Computed values

ZrCl (space group R-3m) / r2SCAN+rVV10 / ΔHf -1.59 eV atom⁻¹ [observed: formation enthalpy = -63 kcal/mol (single crystal, 298.15 K)]
NpAl3 intermetallic (space group #221) / r2SCAN / ΔHf -0.35 eV atom⁻¹
CaScRh2 (space group Fm-3m) / r2SCAN / ΔHf -0.65 eV atom⁻¹
potassium gallium vanadium oxide (K3GaV2O8) (space group #164) / r2SCAN / ΔHf -2.42 eV atom⁻¹
CaAgSF (space group #73) / r2SCAN / ΔHf -2.24 eV atom⁻¹
LiTb3MgNi3 intermetallic (space group #8) / PBEsol / ΔHf -0.20 eV atom⁻¹
Sc2Ir3Ga intermetallic (space group #194) / r2SCAN / ΔHf -0.91 eV atom⁻¹
Y5Ni2Pb intermetallic (space group #63) / r2SCAN / ΔHf -0.30 eV atom⁻¹
Nb2SeS3 (space group Pm) / optB86b-vdW / ΔHf -1.07 eV atom⁻¹
K5Na(IO3)6 (space group #143), NSP calculation / r2SCAN / ΔHf -1.01 eV atom⁻¹
BaMg3SnBiF (space group P4/nmm) / r2SCAN / ΔHf -1.31 eV atom⁻¹
LiPtAl2 (space group Fm-3m) / r2SCAN+rVV10 / ΔHf -0.86 eV atom⁻¹
CsSbF6 (space group R-3) / r2SCAN / ΔHf -2.80 eV atom⁻¹
cesium lithium tungsten oxide (CsLiWO4) (space group #20) / r2SCAN / ΔHf -2.42 eV atom⁻¹
ThZnAsN (space group #36) / HSE06+D3 / ΔHf -1.07 eV atom⁻¹
iridium fluoride (IrF3) (space group #12) / r2SCAN+rVV10 / ΔHf -1.44 eV atom⁻¹ [observed: Ir2F6 (R-3c): formation enthalpy = -1013 kJ/mol (0 K)]